Calculated properties

Q: What does MACE-MPA-0 (machine-learned potential) give for wurtzite SiGe (P63mc)?
A: The elastic constant C44 is 41.86 GPa, the Poisson's ratio (Hill average) is 0.249, the Vickers hardness (empirical estimate) is 7.011 GPa, the longitudinal speed of sound in a polycrystal is 6.032 km/s, the transverse speed of sound in a polycrystal is 3.485 km/s and the elastic Debye temperature is 411.9 K.

Q: What does LDA give for trigonal tellurium (P3$_{1}$21) (remark: doubtful)?
A: The elastic constant C44 is 50.97 GPa, the Poisson's ratio (Hill average) is 0.240, the longitudinal speed of sound in a polycrystal is 3.358 km/s, the transverse speed of sound in a polycrystal is 1.965 km/s and the elastic Debye temperature is 206.7 K.
Experimentally, it has a C44 of 30.94 GPa (trigonal, single crystal, 298 K), a Poisson's ratio of 0.33 (hexagonal), a longitudinal speed of sound of 2610 m/s, or 2.61 km/s, a transverse speed of sound of 1.41 km/s (polycrystal, 98% dense, ultrasonic pulse-echo) and a Debye temperature of 153 K (low temperature limit).

Q: What does MACE-MPA-0 (machine-learned potential) give for BeZn5S5Te (P3m1)?
A: The elastic constant C44 is 25.80 GPa, the Poisson's ratio (Hill average) is 0.299, the longitudinal speed of sound in a polycrystal is 5.089 km/s, the transverse speed of sound in a polycrystal is 2.725 km/s and the elastic Debye temperature is 330.5 K.

Q: What does SevenNet-l3i5 (machine-learned potential) give for ZrRu3B2 (P6/mmm)?
A: The elastic constant C44 is 100.2 GPa, the Poisson's ratio (Hill average) is 0.351, the longitudinal speed of sound in a polycrystal is 6.397 km/s, the transverse speed of sound in a polycrystal is 3.061 km/s and the elastic Debye temperature is 438.0 K.